Simulation summary

DFT-PBEsol gives a sheet of InSbSe2Te (remark: doubtful) an ionization energy of 5.63 eV.

PBE+U gives VAl2O4F (P32) a cell volume per atom of 12.0 A^3/atom.

PET-OMAD-S (machine-learned potential) gives FeSi-type RuSi (P213) a bulk modulus K of 203 GPa.

MACE-MPA-0 (machine-learned potential) predicts that Ti4CN3 (C2/m) (ε_biax = +2% in the (010) plane) has an elastic strain energy of 13.05 meV/atom and a direction-averaged in-plane stress σip (positive for tension) of 10.45 GPa.

DFT-PBEsol predicts that titanium orthosilicate (F-43m) has a modulus of rigidity (Hill average) of 25.51 GPa, an E_Hill of 71.31 GPa, an elastic stiffness constant C11 of 138.6 GPa, an elastic stiffness constant C12 of 104.6 GPa and an elastic stiffness constant C44 of 33.54 GPa.

DFT-PBE gives PbGeSi2O8 (C2) an average electron effective mass of 0.78 m_0.

r2SCAN+D4 predicts that CdSe (P63/mmc) has a ΔE relative to the B1 phase of 33.70 meV/atom.

PET-OMAD-S (machine-learned potential) predicts that RhTi (P4/mmm) has a cell volume per atom of 14.4 A^3/atom. Experiment gives RhTi (P4/mmm) a volume of 14.95 Å³/atom (diffraction).

rev-vdW-DF2 predicts that Ga5CoTi (P4/mmm) ([001] axis strained uniaxially by +1%) has a DOS near EF (about ±0.2 eV) of 0.409 states/eV per atom, an elastic strain energy of 0.152 meV/atom and a uniaxial normal stress (compression negative) of 1.310 GPa.

SCAN predicts that Ta2HfSi6 (C222) (+2.4% biaxial (010) strain at constant perpendicular cell length) has a DOS near EF (about ±0.2 eV) of 0.220 states/eV per atom.

hybrid DFT (HSE06) gives diamond cubic Si (Fd-3m) a calculated band gap of 1.21 eV. Measurements on Si (Fd-3m) find a band gap of 1.17 eV (indirect).

rSCAN gives ordered Ga0.75Al0.25P (Amm2) a hole conductivity effective mass (directional harmonic mean) of 0.254 m_0.

EAM (force field) gives Ni6PdCo (P4/mmm) a bulk modulus K of 171 GPa.

r2SCAN+rVV10 predicts that Mo2TiCN2 (P-3m1) (with the lattice vectors of TiNb2CN2) has a DOS near EF (about ±0.2 eV) of 0.516 states/eV per atom.

PBE+D3(BJ) predicts that alpha-quartz germania (P3121) (remark: doubtful: it includes the strain energy of another functional's geometry) has a relative total energy (Pbcn phase taken as zero) of 28.74 meV/atom.

DFT (LDA) gives NiCo4Si10 (R-3m) an a of 3.733 Å, a lattice constant c of 45.78 Å, a theoretical density of 5.186 g cm⁻³, a mean NN distance of 2.269 Å, a shortest center-to-vertex distance in the Si coordination polyhedron of 2.246 Å and a longest Si–neighbour distance in the first coordination sphere of 2.650 Å.

DFT-PBEsol predicts that GePb4 (R-3m) (remark: without LO-TO splitting) has a highest-frequency Γ mode without LO–TO splitting of 161 cm⁻¹.

PET-OMat-S (machine-learned potential) predicts that La2FeAlO6 (P4/mmm) has a bulk modulus K of 151 GPa.

DFT-PBEsol gives TiFeMnO5 (Cm) a magnetization M of 0.00 Bohr magnetons per atom.

BLYP gives HfBaSi3O9 (P-6c2) a cell volume per atom of 14.9 A^3/atom. As measured, it has a volume of 14.20 Å³/atom (diffraction).

DFT-PBEsol gives wurtzite gallium(III) arsenide (P63mc) a theoretical density of 5.300 g cm⁻³, a mean NN distance of 2.448 Å, an a of 3.990 Å, a lattice constant c of 6.573 Å and a mean distance d_avg of the 4 nearest atoms from the As site of 2.451 Å. In experiments on GaAs (P63mc), a = 3.989, c = 6.564 Å (powder). In experiments on GaAs (zincblende, F-43m), the density is 5.31 g/cm³ (300 K).

HSE06@PBE gives B6N5P (Cm) (ε_biax = -2.4% in the (001) plane) a calculated band gap of 1.71 eV.

PBE0@PBE gives HfSi5N8 (I-4) (ε = +1.6% along [001], all other strain components zero) a calculated direct gap Eg,dir of 5.471 eV.

RPBE predicts that CdY2Se4 (Fd-3m) has a hole conductivity effective mass (directional harmonic mean) of 0.361 m_0.

RPBE predicts that Ga2LuLaO6 (P4/mmm) has a calculated band gap of 3.23 eV.

MACE-MPA-0+D3(BJ) (machine-learned potential) gives AlIn2N3 (P3m1) (ε_biax = -1% in the (0001) plane) a cell volume per atom of 13.7 A^3/atom.

GFN1-xTB (tight binding) predicts that ordered MoS0.25Se1.75 (P3m1) (ε_biax = -0.5% in the (0001) plane) (remark: doubtful: it relaxed to a cell whose proportions differ from the given one's by over 8%) has an average electron effective mass of 0.90 m_0.

DFT-PBEsol gives ordered Zn0.5Cd0.5O (P4/mmm) (under an applied pressure of 3 GPa) a DOS at EF of 0.051 states/eV per atom.

r2SCAN+rVV10 predicts that Ge2BiSbSe5 (R3m) (remark: doubtful: the result may have an error that comes from the set-up or the analysis) has a d_avg (Se site to first-shell neighbours) of 2.868 Å.

PBE+D3(BJ) gives CuAu-ordered Ga0.5Al0.5As ([100] axis strained uniaxially by +1.5%) a calculated direct gap Eg,dir of 1.126 eV.

DFT-PBE predicts that hcp Fe (P63/mmc) (-3% uniaxial strain along [11-20]) (remark: doubtful) has a cell volume per atom of 10.0 A^3/atom. In the lab, unstrained Fe (Im-3m) shows a volume of 11.64 Å³/atom (10 K, diffraction).

DFT (r2SCAN) gives příbramite (copper antimony diselenide) (Pnma) (+3% biaxial (001) strain at constant perpendicular cell length) a mean NN distance of 2.481 Å, a shortest center-to-vertex distance in the Cu coordination polyhedron of 2.436 Å and a longest Cu–neighbour distance in the first coordination sphere of 2.449 Å.